DFT results

crystal & space group & case & measured & method & remark & result \\
\hline
Na$_2$SnTeO$_6$ & No. 146 & - & - & r2SCAN+D3(BJ)-ATM & - & static k value 7.3 \\
Ag$_2$ZnIn & No. 119 & - & - & HSE03 & - & density of states within about 0.2 eV of the Fermi energy 0.247 states/eV per atom; mean Fermi velocity ⟨v$_F$⟩ 10.86 10⁵ m/s \\
TlInSeCl6 & I-4 & -2.4% uniaxial strain along [001], other dimensions held & - & GW (G0W0@r2SCAN) & - & theoretical E$_g$ (direct) 4.027 eV \\
Na2ScO6Cl & R-3 & - & - & SOGGA & - & effective mass of electrons 0.90 m0 \\
orthorhombic MgSiN2 & Pna21 & +0.75% biaxial strain in the (100) plane & MgSiN2 (Pna21): smallest direct gap 6.35 eV (film, optical transmittance) & HSE06 & - & theoretical E$_g$ (direct) 5.897 eV \\
HfCuGa & P-6m2 & - & - & PBEsol & - & (ρλ)_ab 25.20 10⁻¹⁶ Ω m²; ρ × λ parallel to the c axis 47.46 10⁻¹⁶ Ω m²; Poisson's ratio (Hill) 0.252; longitudinal acoustic velocity (polycrystalline average) 4.803 km/s; isotropic aggregate V$_S$ 2.765 km/s; Θ$_D$ (elastic) 364.5 K \\
ZnMoN$_2$ & No. 194 & - & - & r2SCAN & - & effective mass of electrons 0.53 m0 \\
Al6P2As3Sb & Pmm2 & - & - & HSE06 & - & theoretical E$_{gap}$ 1.28 eV \\
ferroelectric LiTaO3 & R3c & -1.6% biaxial strain in the (10-10) plane & - & r2SCAN & - & E$_{strain}$ 5.293 meV per atom; half-trace of the in-plane stress tensor (compression negative) -5.123 GPa \\
Mg4RhCu & I422 & - & - & HSE06 & - & wavenumber of the lowest-lying optical phonon at the Brillouin zone centre (negative if imaginary) 104.7 cm^-1 \\
Pb$_2$GaNbO$_6$ & No. 123 & - & - & HSE06 & doubtful: it includes the strain energy of another functional's geometry & E$_{form}$ -1.85 eV per atom \\
Cd$_7$S$_2$Se$_2$Te$_3$ & No. 12 & - & - & r2SCAN & - & average volume per atom 24.5 Å3/atom \\